DFT results

DFT (LDA) predicts that Bi3GaO (space group No. 221) has a volume per atom of 23 Å3/atom.

SG4 gives HgCu4 (space group No. 87) (ε_[110] = -1%, uniaxial) a volume per atom of 13 Å3/atom.

DFT (PBEsol) predicts that Ca2Co2BSi (space group No. 12) has a volume per atom of 17 Å3/atom.

DFT (r2SCAN) predicts that La4Ti3O12 (space group No. 148) ((11-20) plane strained biaxially by +1.2%) has a volume per atom of 13 Å3/atom. As measured, unstrained La4Ti3O12 (R-3) has a volume of 12.33 Å³/atom (diffraction).

DFT (PBEsol) gives Cu2HgSiSe2Te2 (space group No. 5) a volume per atom of 25 Å3/atom.

hybrid DFT (HSE06) gives AgCuIn2Se4 (space group No. 82) (P = 4 GPa) a volume per atom of 25 Å3/atom.

DFT (PBEsol) predicts that CdIn2Te4 (space group I4/m) has a volume per atom of 34 Å3/atom. Experiment gives CdIn2Te4 (I-4) a volume of 34.10 Å³/atom (diffraction).

rMS-RPBEl predicts that wurtzite BeO (space group P63mc) has a volume per atom of 7 Å3/atom. Measurements on BeO (P63mc) find a volume of 6.90 Å³/atom (diffraction).

DFT (PBEsol) gives MoSSe (space group No. 62) a volume per atom of 17 Å3/atom.

MACE-MPA-0 (machine-learned potential) gives NH4CdCl3-type RbPbI3 a volume per atom of 46 Å3/atom.

AM05 gives Mg3RhCu2 (space group No. 164) a volume per atom of 15 Å3/atom.

DFT (r2SCAN) gives TaSi4C4Sn (space group No. 156) a volume per atom of 13 Å3/atom.